Simulation summary

1. CsK3Pd2H4 [P4/mmm]: r2SCAN atomic volume 22.5 Å³/atom
2. tetragonal VBrF [No. 109]: r2SCAN+U theoretical density 4.02 g/cm³
3. monoclinic RbNa(NO3)2 [No. 5]: r2SCAN ΔE_f -1.01 eV per atom
4. cubic Mg6Ni23 [No. 225], double counting: fixed, kelvin: 600: PBEsol+DMFT at 600 K with a fixed double counting, paramagnetic DMFT bandgap E_g in the PM phase 0.0 eV, DMFT quasiparticle mass enhancement m*/m_b 1.8, DMFT electronic specific heat coefficient per formula unit 141.2 mJ/(mol K²), maximum single-axis long-lived local moment of the paramagnetic phase from DMFT 0.3 μB, largest unscreened (instantaneous) local moment along one axis within DMFT 1.03 μB
5. tetragonal manganese(II) telluride [No. 129]: HSE06 magnetization M 0.00 μB per atom
6. monoclinic Na2FeCrS4 [No. 10]: r2SCAN ΔE_f -1.04 eV per atom
7. cubic BaCaPb [No. 216]: HSE06 ΔE_f -0.60 eV per atom
8. HfTaOs2 [Fm-3m]: PBE atomic volume 16.7 Å³/atom
9. monoclinic Cr3Si11O16Se9 [No. 12]: r2SCAN+rVV10 elastic shear modulus 18 GPa, Young's modulus 49 GPa
10. tetragonal GdRu2P2 [No. 139]: r2SCAN theoretical density 8.87 g/cm³, cohesive energy E_c 5.79 eV per atom, density of states at the Fermi level 0.30 per eV per atom
11. tetragonal BaZrN2 [No. 129]: HSE06 calculated minimum direct band gap 2.10 eV, theoretical density 5.89 g/cm³, E_compound − E_competing phases -135 meV atom⁻¹; vs experiment: smallest direct gap = 1.99 eV (298 K, diffuse reflectance)
12. SrNi2Si [Pmmn]: PBE atomic volume 18.8 Å³/atom
13. hexagonal MoBe4C3 [No. 194]: r2SCAN magnetization M 0.00 μB per atom
14. trigonal Tl3V2Br9 [No. 164], bands: r2scan: r2SCAN bandwidth W of the frontier d manifold 0.59 eV, largest transfer integral within the frontier d-band manifold 0.078 eV, dimensionality of the strong-hopping network 3, spread in frontier d-orbital energies ε_d 0.04 eV
15. rhombohedral TlYS2 [No. 166]: r2SCAN ΔE_f -1.73 eV per atom
16. hexagonal rubidium hexafluorotantalate(V) [No. 194]: r2SCAN theoretical density 3.00 g/cm³, E_compound − E_competing phases 27 meV atom⁻¹, cohesive energy E_c 5.21 eV per atom